Computed values

PET-MAD-S 1.6 (machine-learned potential) run on ordered HgS0.5Se0.5 (#156) finished: V/N = 27.9 Å3/atom
DFT-PBEsol run on Li2AgCl3 (#71), biaxially strained by +1.6% in the (100) plane finished: V/N = 18.2 Å3/atom
vdW-DF-cx run on SnGe2Te3 (Immm) finished: V/N = 28.6 Å3/atom
DFT-r2SCAN run on C49 HfSi2 (#63) finished: V/N = 16.2 Å3/atom [observed: volume 16.23 Å³/atom (diffraction)]
r2SCAN+D3(BJ) run on Ru11Rh (#38), biaxially strained by +2.4% in the (010) plane finished: V/N = 13.8 Å3/atom
PET-OMat-S (machine-learned potential) run on kesterite-type Cu2ZnSnS4 finished: V/N = 20.3 Å3/atom [observed: volume 20.02 Å³/atom (293 K, diffraction)]
DFT-PBE run on ordered Ge0.25Si0.75 (#10), +1% strain applied along the [100] axis finished: V/N = 21.4 Å3/atom
SevenNet-l3i5 (machine-learned potential) run on Ag2PbP2O7 (#2), -2% strain applied along the [100] axis finished: V/N = 14.8 Å3/atom [observed: unstrained Ag2PbP2O7 (P-1): volume 14.17 Å³/atom (diffraction)]